Simulation summary

* Ti$_{3}$Ga$_{5}$ (Pmmm, #47): DFT (LDA) (remark: doubtful: it includes the strain energy of another functional's geometry) formation energy -0.51 eV/atom
* MgAu$_{2}$CoC (P4/mmm, #123): rev-vdW-DF2 magnetic moment 0.17 μB/atom
* K2NiF4-type Sr$_{2}$VO$_{4}$: DFT-PBEsol formation energy -2.89 eV/atom
* MgTi$_{2}$B$_{6}$ (P6/mmm, #191): HSE03 density of states within about 0.2 eV of the Fermi level 0.171 states/eV per atom
* YFe$_{2}$ (Fd$\bar{3}$m, #227): DFT-PBEsol density 7.386 g/cm³, mean distance to the nearest neighbour 2.662 Å, lattice constant a 7.119 Å, mean distance from the Y site to its 16 nearest neighbours 2.984 Å [measured: a = 7.357 Å (C15 cubic Laves phase, 300 K, powder XRD)]
* TiCr2AlC2 (P63/mmc), +1.12% shear strain between [11-20] and [0001]: DFT-HSE06 theoretical band gap 0.00 eV
* Pb3HfTi2O9 (Pm): MACE-MPA-0 (machine-learned potential) formation energy -2.55 eV/atom
* AgSO$_{3}$ (C2/m, #12), on the lattice of AgSeO3: DFT-PBEsol theoretical band gap 0.00 eV
* Fr$_{4}$K$_{2}$ICl$_{5}$ (P$\bar{3}$m1, #164), at 4 GPa: SCAN+rVV10 theoretical band gap 3.83 eV
* PS$_{3}$F (Pc, #7): PBEsol+D3 theoretical band gap 2.17 eV
* CuSnNS (R$\bar{3}$m, #166): DFT-HSE06 theoretical band gap 0.00 eV
* Sn$_{2}$Cd$_{2}$S$_{3}$Se (P4/mmm, #123): MACE-MPA-0 (machine-learned potential) volume 23.7 Å³/atom
* La4Y2Ge3Se3 (C2/m): PET-OMat-S (machine-learned potential) formation energy -1.42 eV/atom
* YRu (P63/mmc): PET-OMAD-S (machine-learned potential) lowest optical phonon at the zone centre (negative if imaginary) 86.21 cm⁻¹
* FeAlSn (I4mm, #107): DFT-HSE06 theoretical band gap 0.00 eV
* Sr$_{2}$RhZnN (P4/mmm, #123): MACE-MPA-0 (machine-learned potential) (remark: without LO-TO splitting) highest zone-center phonon 489 cm-1
* TiNbO4 (I-4m2), on the lattice of HfNbO4: EV93 magnetic moment 0.13 μB/atom
* Ti$_{4}$TaCrB$_{4}$ (P3m1, #156): DFT-r2SCAN (remark: doubtful) volume 13.6 Å³/atom
* Sr$_{3}$Bi$_{2}$S$_{4}$Te$_{2}$ (R$\bar{3}$m, #166): rVV10 hole mass (harmonic mean over directions) 0.732 m_e, shear modulus (Hill average) 23.75 GPa, Young's modulus (Hill average) 59.56 GPa, elastic constant C11 81.77 GPa, elastic constant C12 23.41 GPa
* RhCoAl$_{2}$ (P4/mmm, #123), P4/mmm order with 67% unlike pairs: DFT-PBEsol formation energy -0.84 eV/atom
* ZrCoAs (P4/nmm, #129), on the lattice of ZrIrAs: DFT-r2SCAN density of states within about 0.2 eV of the Fermi level 0.906 states/eV per atom
* Cu$_{3}$In$_{2}$Sb (P4/mmm, #123): PET-OMAD-S (machine-learned potential) (remark: doubtful: it relaxed to a cell whose proportions differ from the given one's by over 8%) volume 17.3 Å³/atom
* MoCr$_{4}$Mg (F$\bar{4}$3m, #216): DFT-PBEsol density of states within about 0.2 eV of the Fermi level 0.458 states/eV per atom, shear modulus (Hill average) 97.45 GPa, Young's modulus (Hill average) 254.1 GPa, elastic constant C11 329.4 GPa, elastic constant C12 158.7 GPa, elastic constant C44 106.5 GPa
* C12H24N2S2 (P-1), at 4.5 GPa: DFT (LDA) hole mass (harmonic mean over directions) 4.989 m_e
* V4GaS8 (F-43m), +1.5% biaxial strain in the (001) plane: PET-OMAD-S (machine-learned potential) energy relative to the unstrained cell 2.904 meV/atom, mean in-plane stress, positive in tension 1.897 GPa
* Sr3GeO (Pnma): DFT-r2SCAN lattice constant a 7.166 Å, lattice constant b 10.12 Å, lattice constant c 7.141 Å, density 4.507 g/cm³, mean distance to the nearest neighbour 2.691 Å, shortest distance from O to its first shell of neighbours 2.567 Å [measured: a = 7.133, b = 10.097, c = 7.145 Å (diffraction, on the paper's own axes)]
* MoCl$_{4}$ (Cmmm, #65): rev-vdW-DF2 volume 22.9 Å³/atom
* YPd$_{2}$Pb$_{2}$ (I4/mmm, #139): r2SCAN-L formation energy -0.31 eV/atom
* Ba$_{2}$SrHf$_{3}$O$_{9}$ (P4/mmm, #123), at 3 GPa: CHGNet 0.3.0 (machine-learned potential) volume 14.4 Å³/atom
* Zr$_{2}$Ag$_{2}$Mg$_{3}$Sn (Fmmm, #69): HISS volume 20.5 Å³/atom
* VAu7 (I4/mmm), on the lattice of VPd7: PBEsol+DMFT largest lasting moment of a d shell in the paramagnet 2.617 μB, largest instantaneous moment of a d shell 2.989 μB
* C$_{4}$H$_{12}$Br$_{4}$FeAs (F$\bar{4}$3m, #216), at 2 GPa: HSE06+D3 (remark: doubtful) electron effective mass 2.30 m_e